DFT results

K4ZnSb2 (R-3m) (-2% biaxial strain in the (10-10) plane) was studied in HSE06 hybrid DFT, where its calculated band gap equals 1.47 eV.
In3Tl3AlAs7 (R3m) was studied in HSE06 hybrid DFT, where its calculated band gap equals 0.00 eV.
pyrite-type RuTe2 was studied in WC (remark: doubtful: the gap is so narrow that the bands may be crossed or inverted), where its calculated band gap equals 0.04 eV. As measured, it has a band gap of 0.39 eV (single crystal, optical absorption).
CuAl2SbSe2 (I-4m2) (on the lattice of CuAl2AsSe2) was studied in M05-2X, where its calculated band gap equals 3.68 eV.
Within MN12-SX, Al2BAs3 (P3m1) is found to have a calculated band gap of 1.20 eV.
AgCu2I4 (P-42m) (+1.2% biaxial strain in the (001) plane) was studied in optPBE-vdW, where its calculated band gap equals 0.00 eV.
ReMo3Se8 (P-6m2) was studied in HSE06+D3(BJ), where its calculated band gap equals 0.00 eV.
TaTi2Mo5 (I4/mmm) was studied in r2SCAN+SOC, where its calculated band gap equals 0.00 eV.
Within HSE06 hybrid DFT, ZrIrPtNi (Pmmm) is found to have a calculated band gap of 0.00 eV.
Within SCAN, baddeleyite-type HfO2 (-3.6% uniaxial strain along [100]) is found to have a calculated band gap of 4.57 eV. Experimentally, unstrained HfO2 (monoclinic, P21/c) has a band gap of 5.7 eV.
Within optB86b-vdW, Na2Ge2O5 (C2/m) is found to have a calculated band gap of 2.16 eV.
Within HSE06 hybrid DFT, KBC (P-6m2) is found to have a calculated band gap of 0.68 eV.
MgCdHg3S5 (R3m) (-4.5% biaxial strain in the (10-10) plane, other dimensions held) was studied in r2SCAN meta-GGA, where its calculated band gap equals 0.61 eV.
Within HSE12+SOC, BaGaSi (Pmmm) is found to have a calculated band gap of 0.00 eV.
Within DFT (PBEsol), ordered In0.5Al0.5P (I-42d) (+1.5% biaxial strain in the (001) plane) is found to have a calculated band gap of 1.39 eV. Measurements on In0.5Al0.5P (alloy, F-43m) find a smallest direct gap of 2.61 eV (film, 6e+17 carriers per cm³, p-type cladding layer in laser structure, photoreflectance).
SrYZn2Ga2 (P-3m1) was studied in DFT-LDA, where its calculated band gap equals 0.00 eV.
zinc-blende MgSe (F-43m) (+2.25% biaxial strain in the (111) plane) was studied in HSE06 hybrid DFT, where its calculated band gap equals 3.34 eV. As measured, unstrained MgSe (zinc blende, F-43m) has a band gap of 4.05 eV (300 K).
Within DD-r2SCANH, CsRbCaClI3 (Imm2) is found to have a calculated band gap of 6.55 eV.
LaBiO2Se (P2_1/m) was studied in DD-r2SCANH, where its calculated band gap equals 3.52 eV.
Within HSE06 hybrid DFT, Cs2GeCl5Br (I4mm) (+0.8% uniaxial strain along [110]) is found to have a calculated band gap of 3.23 eV.
Within r2SCAN meta-GGA, Mn2CoAl3 (P4/mmm) is found to have a calculated band gap of 0.00 eV.
Within HSE06 hybrid DFT, TeO3 (P6_322) is found to have a calculated band gap of 1.84 eV. As measured, TeO3 (VF3-type rhombohedral (phase I, beta-TeO3), R-3c) has a band gap of 3.25 eV (powder).
KAlO2 (P6_3/mmc) was studied in B1WC, where its calculated band gap equals 6.10 eV.
Sc2InGaN4 (Amm2) (-3.6% uniaxial strain along [100]) was studied in PBE0, where its calculated band gap equals 3.13 eV.